When CuZr2AsP (P3m1) is calculated with r2SCAN meta-GGA, the volume is 17 Å3/atom.
We ran optB88-vdW on CuSb (P21/m) (at 8 GPa) and found that its density of states N(E) averaged over approximately E_F ± 0.2 eV is 0.381 states/eV per atom and its average Fermi velocity is 10.11 10⁵ m/s.
When ZrGa2-type Al2Ti (external pressure of 1.5 GPa) is calculated with r2SCAN meta-GGA, the lattice parameter a is 3.898 Å, the b lattice parameter is 12.03 Å, the c-axis lattice parameter is 3.973 Å, the calculated density is 3.631 g/cm³, the ⟨d_NN⟩ is 2.711 Å and the shortest bond length from Ti to its first coordination sphere is 2.709 Å. Experimentally, Al2Ti (Cmmm) has a = 3.959, b = 12.094 Å (diffraction, on the paper's own axes). Experimentally, Al2Ti (I41/amd) at ambient pressure has a density of 3.512 g/cm³ (X-ray density).
We ran r2SCAN meta-GGA on RhSb2 (P21/c) (uniaxially strained by -1.2% along [100]) (remark: doubtful: the gap is so narrow that the bands may be crossed or inverted) and found that its theoretical VBM–CBM gap is 0.1 eV.
When Hg2PbS3 (P-3m1) is calculated with r2SCAN meta-GGA, the enthalpy of formation is -0.3 eV per atom.
We ran BEEF-vdW on Co2La2Mg (Cmmm) (uniaxially strained by +1.2% along [001]) and found that its total magnetic moment per atom is 0.3 Bohr magnetons per atom.
We ran GW (G0W0 from HSE06) on ZnBeSeTe (Pmm2) (-1% (010) biaxial strain) and found that its theoretical minimum direct energy gap is 2.672 eV.
We ran PBEsol+D3(BJ) on C10H7F2N3O (P-1) (external pressure of 2 GPa) and found that its theoretical VBM–CBM gap is 3.0 eV.
When cubic AlN (F-43m) (external pressure of 9 GPa) is calculated with evGW0@r2SCAN, the theoretical VBM–CBM gap is 5.3 eV. Experimentally, AlN (zincblende, F-43m) at ambient pressure has a band gap of 5.34 eV.
We ran r2SCAN+D3(BJ) on C8H12S4 (P-1) (external pressure of 4.5 GPa) (remark: doubtful: the cell isn't fully relaxed) and found that its effective mass of electrons is 1.42 m_e.
When MnFe3Co (I4mm) is calculated with r2SCAN meta-GGA, the total magnetic moment per atom is 2.6 Bohr magnetons per atom.
When GaIn6P4As3 (R3m) is calculated with PET-OMAD-S (machine-learned potential), the lowest optical phonon frequency at Γ (imaginary shown as negative) is 27.50 cm-1.